Hf₄BP₃ (No. 221)
functional: GGA-PBEsol
volume: 16.5 Å³ per atom

PbS (R3m)
functional: GGA-PBEsol
volume: 30.6 Å³ per atom
measured: PbS (Fm-3m): volume 25.86 Å³/atom (120 K, diffraction)